{"formula": "TiGeO4", "sg": "Cmmm", "xc": "GW (G₀W₀@PBE)", "calculated electronic band gap [eV]": 2.7}
{"formula": "intermetallic TiW", "sg": "Cmmm", "xc": "DFT (PBEsol)", "cell volume per atom [A^3/atom]": 16}
{"formula": "NiSb", "sg": "P63/mmc", "case": "on the lattice of PdSb", "xc": "DFT (PBEsol)", "calculated electronic band gap [eV]": 0.0}
{"formula": "YVO3", "sg": "Pm-3m", "xc": "PBE+U", "remark": "not the ground state", "electronic density of states near the Fermi level (within about 0.2 eV) [states/eV per atom]": 0.612, "spin polarisation of the electronic states near the Fermi level [%]": 100, "maximum site-projected spin moment [μ_B]": 1.486, "experimental value": "YVO3 (distorted perovskite, below 71 K, Pnma): ordered moment = 1.6 μB (for V, neutron scattering)"}
{"formula": "zinc cadmium telluride (ZnCdTe2)", "sg": "P-4m2", "case": "P = 1.5 GPa", "xc": "r2SCAN meta-GGA", "volume strain εV [%]": -3.079}
{"formula": "Ni2GaAl", "sg": "P4/mmm", "case": "-1% biaxial strain in the (110) plane", "xc": "DFT (PBE)", "strain perpendicular to the (110) plane [%]": 1.490}
{"formula": "B-tantala", "case": "P = 2 GPa", "xc": "r2SCAN+rVV10", "conduction-band effective mass [m_0]": 1.77}
{"formula": "intermetallic Ba2InBi", "sg": "Amm2", "case": "shear strain of +1.2% between the [100] and [001] directions", "xc": "WC", "electronic density of states near the Fermi level (within about 0.2 eV) [states/eV per atom]": 0.527, "average electron speed at the Fermi level [10⁵ m/s]": 3.671, "strain energy Es [meV per atom]": 0.150, "shear stress [GPa]": 0.099}
{"formula": "zirconium telluride (Zr5Te4)", "sg": "I4/m", "xc": "LAK", "remark": "doubtful: it includes the strain energy of another functional's geometry", "E_f [eV per atom]": -0.8}
{"formula": "intermetallic LaY", "sg": "P-6m2", "case": "P = 8 GPa", "xc": "DFT-LDA", "cell volume per atom [A^3/atom]": 27}
{"formula": "Ti2V4TaNbSi8", "sg": "Amm2", "case": "-2.4% uniaxial strain along [100]", "xc": "r2SCAN meta-GGA", "remark": "doubtful: it relaxed to a cell whose proportions differ from the given one's by over 8%", "calculated electronic band gap [eV]": 0.0}
{"formula": "SnGe", "sg": "P-6m2", "case": "+3% biaxial strain in the (11-20) plane", "xc": "GFN1-xTB (tight binding)", "cell volume per atom [A^3/atom]": 29}
{"formula": "chromium titanium niobium nitride (CrTi4NbN6)", "sg": "P-3m1", "case": "-1% strain applied along the [0001] axis", "xc": "DFT (PBEsol)", "lattice parameter along the a axis [Å]": 2.996, "unit-cell parameter c [Å]": 14.37, "volumetric mass density [g/cm^3]": 6.249, "average nearest-neighbor distance [Å]": 2.090, "minimum first-shell coordination distance d_min of Cr [Å]": 2.046, "d_max from Cr to its first coordination shell [Å]": 2.046}
{"formula": "hafnium silicate", "sg": "P2", "xc": "DFT (PBE)", "cell volume per atom [A^3/atom]": 16, "experimental value": "HfSiO4 (I41/amd): volume = 10.73 Å³/atom (diffraction)"}
{"formula": "thallium vanadium fluoride (Tl2VF5)", "sg": "Cmcm", "xc": "r2SCAN meta-GGA", "magnetic moment per atom [μB/atom]": 0.0}
{"formula": "ZrTe2O8", "case": "atomically thin sheet", "xc": "DFT (PBEsol)", "valence band maximum below the vacuum level [eV]": 9.0}
{"formula": "scandium aluminum nitride (ScAl5N6)", "sg": "P3m1", "xc": "DFT (PBEsol)", "Debye temperature (elastic) [K]": 768.1}
{"formula": "GeSi5", "sg": "I-4m2", "xc": "r2SCAN meta-GGA", "cell volume per atom [A^3/atom]": 20}
{"formula": "Sb2Te3", "case": "sheet, -3% biaxial strain in its plane", "xc": "MACE-MPA-0+D3(BJ) (machine-learned potential)", "remark": "without LO-TO splitting", "highest optical phonon frequency at Γ [cm⁻¹]": 187}
{"formula": "Ni4SiGe3", "sg": "Pmn21", "case": "+1.5% strain applied along the [001] axis", "xc": "r2SCAN meta-GGA", "cell volume per atom [A^3/atom]": 13}
{"formula": "NiAs-type barium oxide", "case": "-0.8% strain applied along the [1-100] axis", "xc": "HSE06@PBE", "calculated minimum direct band gap [eV]": 3.963, "experimental value": "unstrained BaO (NaCl type, Fm-3m): smallest direct gap = 3.98 eV (single crystal, 2 K, direct gap at X point)"}
{"formula": "lithium copper aluminum oxide (LiCu3Al4O8)", "sg": "C2", "case": "ε_biax = -1.5% in the (010) plane", "xc": "rigid-ion Morse (force field)", "strain energy Es [meV per atom]": 3.802, "half-trace of the in-plane stress tensor (compression negative) [GPa]": -4.236}
{"formula": "L21-TiNi2Al", "xc": "DFT (PBEsol)", "electronic density of states near the Fermi level (within about 0.2 eV) [states/eV per atom]": 0.849, "average electron speed at the Fermi level [10⁵ m/s]": 2.949}
{"formula": "L10 iron palladium", "xc": "DFT (PBE)", "cell volume per atom [A^3/atom]": 14}
{"formula": "Pd2GeSi", "sg": "P21/m", "xc": "DFT (PBEsol)", "E_f [eV per atom]": -0.6}
{"formula": "Si5C4Ge", "sg": "P3m1", "xc": "SCAN", "remark": "doubtful: it includes the strain energy of another functional's geometry", "E_f [eV per atom]": 0.0}
{"formula": "Hf2GeSiO8", "sg": "C2/m", "xc": "SevenNet-0 (machine-learned potential)", "VRH shear modulus G [GPa]": 113.7, "Young's modulus (Voigt–Reuss–Hill average) [GPa]": 292.1, "ν_VRH": 0.285, "longitudinal wave velocity of the polycrystalline aggregate [km s⁻¹]": 7.078, "transverse elastic wave velocity in the polycrystal [km s⁻¹]": 3.881, "Debye temperature (elastic) [K]": 583.8}
{"formula": "HTaO3", "sg": "R-3c", "xc": "DFT (PBEsol)", "volumetric mass density [g/cm^3]": 8.597, "average nearest-neighbor distance [Å]": 1.563, "lattice parameter along the a axis [Å]": 4.645, "unit-cell parameter c [Å]": 14.26, "average distance from the H site to its 6 nearest neighbors [Å]": 2.160}
{"formula": "Heusler MnCo2Sb", "xc": "DFT (PBE)", "average electron speed at the Fermi level [10⁵ m/s]": 4.999, "maximum site-projected spin moment [μ_B]": 3.365}
{"formula": "CuP2BiSe6", "sg": "P-31c", "case": "-0.75% strain applied along the [11-20] axis", "xc": "PBE+D3(BJ)", "avg. transverse strain εT [%]": 0.278}
{"formula": "tungsten molybdenum silicide (WMo2Si6)", "sg": "C222", "case": "-1.6% strain applied along the [001] axis", "xc": "PBE0", "calculated electronic band gap [eV]": 1.0}
{"formula": "Pt2Co3Si10", "sg": "R-3m", "xc": "DFT (PBE)", "cell volume per atom [A^3/atom]": 14}